formula & symmetry & system & functional & remark & result & lab value \\
\hline
SrFeIrO6 & P312 & - & r2SCAN & - & magnetization M 0.00 μ_B/atom & - \\
Y6Bi17CoO36 & P1 & (11-1) facet & r2SCAN & may be polar & surface energy 0.47 J/m2 & - \\
Pd2Se3 & R-3m & - & r2SCAN+rVV10 & - & magnetization M 0.00 μ_B/atom & - \\
SrAlSnH & P3m1 & (01-12) facet & r2SCAN+rVV10 & may be polar & surface energy 0.93 J/m2 & - \\
Ag2In2GeS6 & Cc & - & HSE06 & - & calculated smallest valence-to-conduction band separation at the same k-point 2.07 eV; calculated band gap in the presence of spin-orbit coupling 2.06 eV & band gap 2.3 eV (monoclinic), optical gap 2.0 eV (single crystal, 200 K) \\
PbZrO3 (lead zirconate) & Pbam & Na in an interstitial position (Na_i) & r2SCAN, against HSE06's band edges & - & donor transition level below the conduction band minimum 0.25 eV; acceptor level above the VBM 3.61 eV; deepest defect level measured from the nearest band edge 0.25 eV & - \\
Heusler Co2TiAl & - & (111) facet & r2SCAN & - & surface energy 2.86 J/m2 & - \\
KCuF4 & I4/mcm & - & r2SCAN+U & - & ΔEf -2.10 eV/atom & - \\
Zr3Ga3Al & C2/m & - & r2SCAN, harmonic & - & lowest Γ-point optical phonon frequency (r2SCAN, negative if imaginary) 75 cm-1; highest Γ-point phonon frequency without LO-TO splitting (r2SCAN) 358 cm-1; DFT (r2SCAN) frequency of the lowest-lying period-doubling lattice mode (imaginary taken as negative) 40 cm-1; largest imaginary phonon frequency (r2SCAN, given as negative, 0 if none) 0 cm-1; ω_max (r2SCAN) 363 cm-1; average phonon frequency ⟨ω⟩ calculated with r2SCAN 185 cm-1 & - \\
Zr3Ti2Si3 & P63/mcm & (0001) surface & r2SCAN & - & work function 3.47 eV & - \\
TiVN & P4/nmm & - & r2SCAN & - & mean linear thermal expansion coefficient at room temperature within the full quasi-harmonic approximation (r2SCAN) 6.1 ppm/°C; absolute ratio of negative- to positive-Grüneisen mode contributions to thermal expansion at room temperature, calculated with r²SCAN 0.00 %; lowest principal thermal expansivity at room temperature from r²SCAN 4.7 ppm/°C; highest linear thermal expansivity over all directions at room temperature from r2SCAN 8.3 ppm/°C & - \\
Al2Se3 (aluminum selenide) & Cc & - & HSE06 & - & calculated bandgap energy 2.91 eV & band gap 3.1 eV \\
L12 Ni3Ge & - & (211) facet, non-spin-polarized & PBEsol & - & work function 4.77 eV & - \\
Cd4Se3S & Pmn21 & - & HSE06 & - & calculated bandgap energy 1.68 eV & - \\
Mg7Al22O40 & Cm & F in an interstitial position (F_i) & the study of a defect (r2SCAN, against HSE06's band edges, with one trapped carrier's self-interaction removed) & - & ΔHf of the defect at EF = E_VBM + Eg/2 in its most favorable growth limit 1.83 eV; interstitial E_f at EF = Eg/2 (elemental chemical potential) -1.35 eV & - \\
Ba4PtO6 & R-3c & - & HSE06 & - & ΔEf -2.18 eV/atom & - \\
NbAl2 & P63/mmc & (11-20) facet & r2SCAN & - & surface energy 1.49 J/m2 & - \\
L10 PtZn & - & (100) facet & r2SCAN & - & work function 4.34 eV & - \\
Ti7Re(CO3)16 & P-1 & - & r2SCAN & - & shear modulus 27 GPa; E 67 GPa & - \\
ScNiIn & P-62m & - & r2SCAN & - & mean atomic volume 17.6 Å³ per atom & - \\
rock-salt lanthanum monoxide & - & (211) facet & r2SCAN & - & surface energy 1.14 J/m2 & - \\
CsCd4As3 & P4/mmm & (001) surface & r2SCAN+rVV10 & - & surface energy 0.34 J/m2 & - \\
Hf3SnO8 & P1 & - & HSEsol & - & calculated bandgap energy 5.35 eV & - \\
GdCrO3 (gadolinium chromite) & Pnma & - & r2SCAN+U & - & calculated bandgap energy 2.95 eV & optical gap 3.21 eV (from a Tauc plot for a direct gap, at an unstated temperature, by diffuse reflectance, on a powder) \\
Sr3SnO4 & Pmn21 & - & r2SCAN & - & ΔEf -2.56 eV/atom & - \\
PbNi7Ta16O48 & P-1 & - & r2SCAN+U & the magnetic order is undecided & magnetization M 0.03 μ_B/atom & - \\
Ni7GeC32O32 & R3 & no spin & r2SCAN+rVV10 & - & mass per unit volume 2.00 g/cm^3; cohesive energy per atom 5.79 eV/atom; DOS at the Fermi level 0.31 per eV per atom & - \\
BaFeIrAs2 & I-4m2 & - & r2SCAN & - & ΔEf -0.68 eV/atom & - \\
Zn8O2(AsO3)(BO3)2(OH)3 & C2 & - & r2SCANh & - & calculated bandgap energy 1.60 eV & - \\
CdBeSe2 & Pna21 & - & HSE06 & - & calculated smallest valence-to-conduction band separation at the same k-point 2.86 eV & - \\
bcc tungsten & - & - & r2SCAN+rVV10 & - & ΔEf 0.00 eV/atom & - \\
thortveitite (Sc2Si2O7) & C2/m & neutral O vacancy, O-rich & r2SCAN & - & formation energy E_f 5.58 eV & - \\